formula & symmetry & system & observed & functional & remark & result \\
\hline
Al₂Ga₃N₃As₂ & C2 & - & - & hybrid DFT (HSE06) & - & energy of mixing ΔE_mix (reference states: Ga₅N₃As₂ and Al₅N₃As₂, both in space group C2) 19.58 meV atom⁻¹ \\
InAl2Sb3 & Cc & (010) surface, 6.7 Å film & - & WC & - & CBM depth below vacuum 4.65 eV \\
SrPdRhGe₂ & P4/nmm & - & - & r²SCAN+SOC & - & N(E) within ~0.4 eV of EF 0.415 states/eV per atom \\
Rb₂NaP & P6₃/mmc & neutral vacancy on the P sublattice (V(P)), 32-atom cell & - & DFT (LDA) & doubtful: the moment doesn't fit the electron count, so bands are partly filled on this k-mesh & total magnetization of the cell 0.874 μB; maximum local spin moment 0.053 μB \\
AlFe₉Si₆ & Amm2 & close pair & - & DFT (r2SCAN) & - & N(E) within ~0.4 eV of EF 0.577 states/eV per atom; spin polarization near EF -50.44 %; maximum local spin moment 2.411 μB \\
MgRuGa₂ & P2₁/c & - & - & DFT (r2SCAN) & - & unit-cell edge length a 5.267 angstrom; lattice parameter b 7.414 angstrom; c-axis lattice parameter 8.313 angstrom; density ρ 6.691 g cm⁻³; mean nearest-neighbour distance 2.559 angstrom; β angle of the conventional unit cell 125.9 deg \\
Rh₂Pt₅ & C2/m & (0 0 1) surface plane, 18.2 Å film & - & DFT (LDA) & - & N(E) within ~0.2 eV of EF 1.915 states/eV per atom \\
Mg₅In₆Al & Immm & - & - & PET-OMAD-S (machine-learned potential) & - & cell volume per atom 22.2 Å³ per atom \\
Fe₂B & I4/mcm & - & - & PBEsol+DMFT & - & largest local d moment surviving at long times in the paramagnet 0.872 μB; largest instantaneous d-shell moment m_inst 1.931 μB \\
PbSn₂S₂Se & Cmc2₁ & (1 1 0) surface plane, 5.7 Å film & - & hybrid DFT (HSE06) & - & surface formation energy 0.03 J m⁻² \\
Nb₄AsP₃ & Pc & neutral As antisite on the P site (As(P)) (site 1 of 3), 32-atom cell & - & HSEsol+SOC & doubtful & theoretical ε(lowest unoccupied) − ε(highest occupied) 0.245 eV \\
21R-SiC & R3m & Bi substituting for Si (site 2 of 7), 4.76% Bi & - & DFT (r2SCAN) & doubtful & total magnetization of the cell 0.500 μB; maximum local spin moment 0.053 μB \\
Y₆MnAs₂ & P31m & Zn incorporated on the As sublattice (Zn(As)), 1 in 6 & - & MACE-MPA-0 (machine-learned potential) & - & energy of substitution 2.42 eV \\
TiTaSi & - & slab model of the (100) surface, about 11 Å thick (on the ordered crystal's own axes), with Zr for the outermost Ti & - & hybrid DFT (HSE06) & - & WF 3.92 eV \\
Hf₂CoSn & P2₁/m & (1 0 0) surface plane, 5.4 Å film & - & hybrid DFT (HSE06) & - & WF 4.21 eV \\
Mg₂CdZn₅O₈ & P3m1 & neutral vacancy on the Zn sublattice (V(Zn)) (site 2 of 5), 64-atom cell & - & DD-RSH-CAM & doubtful & theoretical maximum bandgap in the neighbourhood of the Fermi energy 1.554 eV \\
TaW₃B₄ & Cm & - & Ta0.25W0.75B (alloy, Cmcm): bulk modulus 340 GPa (radial X-ray diffraction in a diamond-anvil cell) & MACE-MPA-0 (machine-learned potential) & - & bulk elastic modulus 378 GPa \\
NbW & Cmmm & (010) surface, 9.1 Å film & - & rMS-RPBEl & - & surface formation energy 2.76 J m⁻² \\
MnZnTi₂O₆ & R3 & In incorporated on the Zn sublattice (In(Zn)), 1 in 4 & - & DFT (r2SCAN) & - & unit-cell edge length a 5.124 angstrom; c-axis lattice parameter 14.12 angstrom; ⟨dNN⟩ (dopant site, 6-fold coordination) 2.175 angstrom; change in average atomic volume 1.678 % \\
SrZnBiH & P3m1 & (112̄0) surface plane, 13.5 Å film & - & BEEF-vdW & - & CBM depth below vacuum 3.27 eV \\
Y₄Se₃S & Pm3̄m & La incorporated on the Y sublattice (La(Y)) (next to 6 Se), 1 in 16 & - & DFT (PBEsol) & - & energy of substitution -0.11 eV \\
Sr4Sn2PO7 & Cm & middle pair & - & DFT (r2SCAN) & - & d_min(P–P) 2.206 angstrom \\
La₂H₅ & I4₁/amd & - & - & DFT (LDA) & doubtful: it includes the strain energy of another functional's geometry & formation energy -0.75 eV atom⁻¹ \\
La2C2O & C2/c & (010) surface, 8.6 Å film & - & DFT (PBEsol) & - & mean nearest-neighbour distance 1.974 angstrom; slab thickness between the outermost nuclei 7.054 angstrom; shortest interatomic distance 1.276 angstrom \\
NaAuS₂O₈ & P2₁/c & - & - & hybrid DFT (HSE06) & - & theoretical ε(lowest unoccupied) − ε(highest occupied) 3.523 eV \\
Fe₃Pd₂ & P4/mmm & Pt incorporated on the Pd sublattice (Pt(Pd)) (site 2 of 2), 25% Pt & - & rMS-RPBEl & - & N(E) within ~0.4 eV of EF 0.690 states/eV per atom; spin polarization near EF -54.64 %; total magnetization of the cell 19.21 μB; maximum local spin moment 3.174 μB \\
Ag₂Sn & C2/m & As incorporated on the Sn sublattice (As(Sn)), 1 in 12 & - & DFT (r2SCAN) & - & energy of substitution 0.13 eV \\
ZrS₂IBr & P1̄ & two-dimensional crystal, 1 layer & - & DFT (LDA) & - & E_vac − E_VBM 6.06 eV \\
Ca₈AuBi₅ & I4̄ & neutral Ca antisite on the Bi site (Ca(Bi)) (site 2 of 2), 28-atom cell & - & HSE12s & doubtful & theoretical maximum bandgap in the neighbourhood of the Fermi energy 0.302 eV \\
HfTi2TaS2Te5Se & Pm & - & - & TPSS & - & theoretical band-gap energy 0.00 eV \\
Ni₆Cu₇Al & Amm2 & - & - & DFT (r2SCAN) & doubtful & formation energy -0.02 eV atom⁻¹ \\
Pd₂AgSe₄ & Fd3̄m & neutral Ag antisite on the Se site (Ag(Se)), 56-atom cell & - & DFT (r2SCAN) & - & N(E) within ~0.4 eV of EF 0.480 states/eV per atom \\